Calculated properties

With r2SCAN meta-GGA, we obtain for hexagonal Laves phase Fe2Ta an energy of formation of -0.1 eV/atom. In the lab, Fe2Ta (P63/mmc) shows a formation enthalpy of -13.8 kcal/mol (298 K).

Calculations on AgInSiSe4 [I-4] with HSE06 hybrid DFT yield an energy of formation of -0.5 eV/atom.

With r2SCAN+rVV10, we obtain for orthorhombic GeS an energy of formation of -0.3 eV/atom. In experiments on it, the formation enthalpy is -69 kJ/mol (orthorhombic).

Calculations on CaSiTeO6 [No. 149] with SCAN yield an energy of formation of -2.3 eV/atom.

Calculations on C3N4 [No. 176] with r2SCAN meta-GGA yield an energy of formation of 0.5 eV/atom.

Calculations on Co2TiZr [No. 225] with r2SCAN meta-GGA yield an energy of formation of -0.3 eV/atom.

With r2SCAN+U, we obtain for Ni5O8 [No. 166] an energy of formation of -0.9 eV/atom.

Calculations on In2Se2S [R3m] with r2SCAN meta-GGA yield an energy of formation of -0.7 eV/atom.

With r2SCAN meta-GGA, we obtain for beta-MgSO4 an energy of formation of -2.1 eV/atom. As measured, it has a formation enthalpy of -1290 kJ/mol (powder, 298.15 K, HCl solution calorimetry by Ko and Daut).

Calculations on Ti5Na8O14 [No. 2] with r2SCAN+U yield an energy of formation of -2.8 eV/atom. Experiment gives Ti5Na8O14 (phase not stated) a formation enthalpy of -1750 kcal/mol (298 K).

Calculations on Al2IrO6 [P42/mnm] with r2SCAN meta-GGA yield an energy of formation of -2.1 eV/atom.

Calculations on FeB-type ZrGe with r2SCAN meta-GGA yield an energy of formation of -0.9 eV/atom.

With r2SCAN meta-GGA, we obtain for ZrCa2Si4O12 [No. 11] an energy of formation of -3.3 eV/atom.

Calculations on Cs2P3 [No. 69] with r2SCAN meta-GGA yield an energy of formation of -0.6 eV/atom.

With r2SCAN meta-GGA, we obtain for Pb2Co [No. 140] an energy of formation of 0.3 eV/atom.

Calculations on Ru2WLi [No. 225] with r2SCAN meta-GGA yield an energy of formation of -0.1 eV/atom.

With r2SCAN meta-GGA, we obtain for Al4CaSrO8 [No. 4] an energy of formation of -3.3 eV/atom.

With r2SCAN meta-GGA, we obtain for VMn2Ge [No. 139] an energy of formation of -0.2 eV/atom.

With r2SCAN meta-GGA, we obtain for Zn3LiCsO4 [No. 8] an energy of formation of -1.6 eV/atom.

Calculations on Ti4Cs2O9 [No. 12] with HSE06 hybrid DFT yield an energy of formation of -3.0 eV/atom.

Calculations on AlNiTeO6 [No. 1] with r2SCAN+U yield an energy of formation of -1.6 eV/atom.

With r2SCAN+U+rVV10, we obtain for VAl2O5 [No. 15] an energy of formation of -3.0 eV/atom.

Calculations on heideite (Ti2FeS4) with r2SCAN meta-GGA yield an energy of formation of -1.3 eV/atom.

Calculations on CaSbO2Cl [No. 11] with r2SCAN+rVV10 yield an energy of formation of -2.3 eV/atom.

Calculations on K2Se2 [P-62m] with r2SCAN meta-GGA yield an energy of formation of -1.1 eV/atom.

With r2SCAN meta-GGA, we obtain for CeIr2 [Fd-3m] an energy of formation of -0.8 eV/atom.

Calculations on AlMnTa [No. 63] with r2SCAN meta-GGA yield an energy of formation of -0.3 eV/atom.

Calculations on Ni2CaGeSb [No. 107] with r2SCAN meta-GGA yield an energy of formation of -0.5 eV/atom.

Calculations on GaMnGe [No. 129] with r2SCAN meta-GGA yield an energy of formation of -0.1 eV/atom.

With r2SCAN meta-GGA, we obtain for Mn3Mo2Si [No. 194] an energy of formation of -0.2 eV/atom.

With r2SCAN meta-GGA, we obtain for Au4Mg5Ge [No. 123] an energy of formation of -0.5 eV/atom.

Calculations on CuMg2GaS4 [I-4] with r2SCAN meta-GGA yield an energy of formation of -1.2 eV/atom.